First-principles data

At the r²SCAN level, Nb2Ru2GeSi in Pmc21, orthorhombic shows a crystallographic density D_x of 8.947 g cm⁻³, an average distance from each atom to its closest neighbor of 2.513 angstrom, a unit-cell edge length a of 3.899 angstrom, a b-axis lattice constant of 7.325 angstrom, a c-axis lattice parameter of 6.351 angstrom and a mean bond length between the Ru site and its 4 nearest neighbours of 2.434 angstrom. At the r²SCAN level, Hf2IrRhFe2Ga2 in P-4m2, tetragonal shows a density of states N(E) averaged over approximately E_F ± 0.2 eV of 0.114 states/eV per atom. According to GGA-PBEsol, Zr3Mo3Ge2Si in P-62m, hexagonal (remark: without LO-TO splitting) has a maximum zone-center phonon frequency (no LO-TO splitting) of 410 cm⁻¹. According to HSE06+D3, C7H5NO5 in P-1, triclinic ((001) biaxial strain, ε = +0.75%) has a maximum first-shell H–neighbour separation r_max of 1.082 angstrom. At the HSE level, Ni3C in P6322, hexagonal ((10-10) biaxial strain, ε = +2.25%) shows a theoretical energy band gap of 0.00 eV. At the AM05 level, cubic K2IrBr6 shows a theoretical energy band gap of 0.00 eV. According to HSE, Cu3Mg in Pm-3m, cubic (at the lattice parameters of Cu3Ag) (remark: doubtful) has an avg. Fermi velocity v_F of 13.96 10⁵ m/s. According to r2SCAN+D3(BJ), C4H6N2Te2Ge in Pmmn, orthorhombic (at p = 1 GPa) (remark: without LO-TO splitting) has a maximum zone-center phonon frequency (no LO-TO splitting) of 3164 cm⁻¹. At the PBEsol+DMFT level, La4Ni4Ge2AsP in Imm2 (+0.8% uniaxial strain along [010]) shows a largest persistent d-electron local moment in the paramagnet of 0.080 μ_B, a largest instantaneous d-electron local moment of 1.009 μ_B and a quasiparticle mass enhancement 1/Z of 1.203. At the optPBE-vdW level, NiSeO4 in Cmcm, orthorhombic (remark: not the ground state) shows a magnetization M of 0.33 μB/atom. According to MACE-MPA-0 (machine-learned potential), LaCoGa5 in P4/mmm, tetragonal has a lowest zone-center optical phonon frequency (negative if imaginary) of 31.86 cm⁻¹. According to r2SCAN+rVV10, Cu2MoBr6 in R-3, rhombohedral (at the lattice parameters of Cu2MoCl6) has a density of states N(E) averaged over approximately E_F ± 0.2 eV of 0.434 states/eV per atom, a spin polarisation near the Fermi level of 98.85 % and a largest on-site spin moment of 1.961 μ_B. According to r²SCAN, AgCuNiO2 in Pnma, orthorhombic has a magnetization M of 0.38 μB/atom. At the r²SCAN level, Pt3PdFe4 in P4mm, tetragonal shows a V/N of 13.8 Å^3/atom. According to rev-vdW-DF2, C2H8ClNOGe in P-1, triclinic (at p = 3 GPa) has a hole eff. mass (directional harmonic avg.) of 2.471 mₑ. According to r²SCAN, α-CdIn2Se4 (at the lattice parameters of MgIn2Se4) has a modulus of rigidity (Hill average) of 17.33 GPa, a VRH Young's modulus of 45.12 GPa, an elastic stiffness c11 of 53.31 GPa, an elastic stiffness c12 of 36.84 GPa and an elastic stiffness c13 of 29.05 GPa. According to evGW0@r2SCAN, SrPtO3 in P6322, hexagonal has a theoretical energy band gap of 4.58 eV. According to GGA-PBEsol, Ta3NbC4 in Fmm2, orthorhombic has a V/N of 11.3 Å^3/atom. At the SG4 level, ScIn3N4 in P-43m, cubic shows a modulus of rigidity (Hill average) of 45.99 GPa, a VRH Young's modulus of 124.3 GPa, an elastic stiffness c11 of 172.0 GPa, an elastic stiffness c12 of 122.6 GPa and an elastic stiffness c44 of 69.67 GPa. According to r²SCAN, NiAgGa4 in P4/mmm, tetragonal (uniaxially strained by -1% along [001]) has a V/N of 16.8 Å^3/atom. At the GGA-PBEsol level, CuHg2AlSe4 in I-42m, tetragonal shows a V/N of 24.9 Å^3/atom. According to GGA-PBEsol, LaRu2Ge in Cmcm has a ΔH_f of -0.42 eV/atom. At the MACE-MPA-0 (machine-learned potential) level, Y2SeH4 in R-3m shows a modulus of rigidity (Hill average) of 56.48 GPa, a VRH Young's modulus of 135.6 GPa, an elastic stiffness c11 of 172.0 GPa, an elastic stiffness c12 of 45.40 GPa, an elastic stiffness c13 of 21.66 GPa and an elastic stiffness c33 of 160.4 GPa. At the Stillinger-Weber (force field) level, CdHgZn2S4 in Fmm2, orthorhombic shows a V/N of 22.2 Å^3/atom. According to GGA-PBEsol, Cu4LiAl in C2/m, monoclinic (uniaxially strained by +1% along [001]) has a theoretical energy band gap of 0.00 eV. As measured, C2H5NO2 (P32) at ambient pressure has a volume of 7.80 Å³/atom (173 K, diffraction). According to rVV10, C2H5NO2 in P31, trigonal (at p = 4 GPa) has a V/N of 7.0 Å^3/atom. According to SevenNet-0 (machine-learned potential), Y2Hf2Ir3 in R-3m (remark: doubtful: it relaxed to a cell whose proportions differ from the given one's by over 8%) has a lowest zone-center optical phonon frequency (negative if imaginary) of 58.01 cm⁻¹. According to PET-OMat-S (machine-learned potential), FeNi6Cu in P4/mmm, tetragonal has a bulk modulus K of 187 GPa. At the PBEsol+SOC level, Sr2HfMoO6 in Fm-3m shows a theoretical energy band gap of 0.00 eV. At the HSE level, Co2PtFe4 in I4mm (remark: doubtful: it includes the strain energy of another functional's geometry) shows a ΔH_f of -0.26 eV/atom. At the r²SCAN level, LaPt4CuGa2 in R-3m shows a unit-cell edge length a of 4.254 angstrom, a c-axis lattice parameter of 26.71 angstrom, a crystallographic density D_x of 13.35 g cm⁻³ and an average distance from each atom to its closest neighbor of 2.626 angstrom. At the GGA-PBEsol level, In4Al3NAs6 in R3m, rhombohedral shows a V/N of 24.0 Å^3/atom.